Simulation summary

PBE predicts that SnAu2La2As (P-6m2, No. 187) (-2% (0001) biaxial strain) has a mean atomic volume of 25.4 Å³ per atom.
SCAN predicts that TaNbAsP (Imm2) (-3.6% biaxial strain in the (010) plane) has a mean atomic volume of 15.8 Å³ per atom.
PET-OMAD-S (machine-learned potential) predicts that GeSiC2 (R3m, No. 160) (+1% (11-20) biaxial strain) has a mean atomic volume of 11.3 Å³ per atom.
PBE predicts that CsCl-type cesium hydride has a mean atomic volume of 28.7 Å³ per atom. Measurements on CsH (Fm-3m) find a volume of 32.40 Å³/atom (diffraction).
LDA predicts that MnS (manganese(II) sulfide) (Fm-3m, No. 225) has a mean atomic volume of 13.8 Å³ per atom. Experiment gives MnS (F-43m) a volume of 21.95 Å³/atom (diffraction).
PBE+U gives Ni2LiP2O8 (P2_1/c, No. 14) a mean atomic volume of 10.8 Å³ per atom.
PBE predicts that LiYOS (P3m1, No. 156) has a mean atomic volume of 17.9 Å³ per atom.
MACE-MPA-0 (machine-learned potential) predicts that ZrHfLaLiO6 (I-4, No. 82) has a mean atomic volume of 13.5 Å³ per atom.